Computed values

Ba<sub>4</sub>TiTa<sub>3</sub>O<sub>12</sub> in P4/mmm, tetragonal / r2SCAN / density 8.17 g/cm³ / energy above competing phases 22 meV/atom / cohesive energy 6.77 eV/atom / states at Fermi level 0.23 per eV per atom
Ca<sub>6</sub>La<sub>6</sub>ScGa<sub>12</sub>Hf<sub>6</sub>SbO<sub>48</sub> in R-3, rhombohedral / r²SCANh / energy of formation -3.08 eV per atom
copper pyrovanadate in P-1, triclinic / r²SCAN+U / bulk modulus 82 GPa [observed: bulk modulus 67 GPa (give or take 8, at room temperature, by x-ray diffraction under pressure, on a single crystal)]
NiTiGe2O7 in P1 / r²SCAN+U / energy of formation -2.15 eV per atom